DFT results

As measured, Ru (P63/mmc) at ambient pressure has a Young's modulus of 414 GPa (static) and a C11 of 564 GPa (single crystal, 295 K, picosecond acoustics). As measured, Ru (hcp, P63/mmc) at ambient pressure has a shear modulus of 173 GPa, a C12 of 188 GPa (300 K) and a C13 of 168.2 GPa. Calculations on hexagonal close-packed Ru (at a pressure of 4 GPa) with GGA-PBE yield a density of states N(E) averaged over approximately EF ± 0.2 eV of 0.828 states/eV per atom, a shear modulus (VRH average) of 208.2 GPa, a Young's modulus E in the Hill approximation of 517.9 GPa, a C11 of 606.3 GPa, a C12 of 195.8 GPa and a C13 of 186.8 GPa. With GGA-PBEsol, we obtain for GeSi7 in #38 (under biaxial strain of -1% in the (100) plane) (remark: doubtful: the gap is so narrow that the bands may be inverted) a mh* (harmonic average over directions) of 0.213 m0. Calculations on MgZnSnO4 in #74 (under biaxial strain of +2% in the (001) plane) with GGA-PBEsol yield a largest Zn–ligand distance in the first coordination shell of 2.142 Å and a (001) out-of-plane strain of -2.605 %. With PET-MAD-S 1.6 (machine-learned potential), we obtain for YHf2Zr in #25 (+1.2% [001] uniaxial strain) (remark: without LO-TO splitting) a highest phonon wavenumber at q = 0 (without LO–TO splitting) of 176 cm⁻¹.